crystal, symmetry, system, functional, remark, result, experiment
HgZn5Se6, R3, "neutral Zn self-interstitial (Zn_i), 24-atom cell", DD-r²SCANH, -, computed largest spacing between adjacent energy levels near the Fermi level 1.377 eV; computed HOMO-LUMO gap 1.377 eV, -
CdP2, Pna21, "Br substituting for P (site 2 of 2), 1 in 16", r²SCAN+rVV10, -, computed largest spacing between adjacent energy levels near the Fermi level 1.406 eV; computed HOMO-LUMO gap 1.406 eV, undoped CdP2 (phase not stated): band gap = 2.02 eV
zinc-blende GaP, F-43m, -, DD-r²SCANH, -, computed largest spacing between adjacent energy levels near the Fermi level 2.355 eV; computed HOMO-LUMO gap 2.355 eV, "band gap = 2.25 eV (zincblende, 300 K)"
two-layer pseudowollastonite (calcium metasilicate), C2/c, -, optB88-vdW, -, computed largest spacing between adjacent energy levels near the Fermi level 4.890 eV; computed HOMO-LUMO gap 4.890 eV, -
Rb2HgC4N4, I4_1/amd, "neutral O interstitial (O_i), 44-atom cell", DD-r²SCANH, doubtful, computed largest spacing between adjacent energy levels near the Fermi level 7.628 eV, -
Y3Sc4InN8, Cm, "neutral Sc on the Y site (Sc_Y) (site 1 of 3), 32-atom cell", GGA-PBEsol, -, computed largest spacing between adjacent energy levels near the Fermi level 0.458 eV; computed HOMO-LUMO gap 0.458 eV, -
CaGa2As2O7, R32, "neutral As vacancy, 36-atom cell", HSE06, -, computed largest spacing between adjacent energy levels near the Fermi level 2.953 eV; computed HOMO-LUMO gap 1.345 eV; total spin moment per cell 1 Bohr magnetons; maximum spin magnetic moment on a single atom 0.758 Bohr magnetons, -
WMoS2Se2, Pmm2, -, rVV10, -, computed largest spacing between adjacent energy levels near the Fermi level 0.611 eV; computed HOMO-LUMO gap 0.611 eV, "WMoS2Se2 (alloy, P63/mmc): optical gap = 1.74 eV (nanostructure, UV-Vis absorbance)"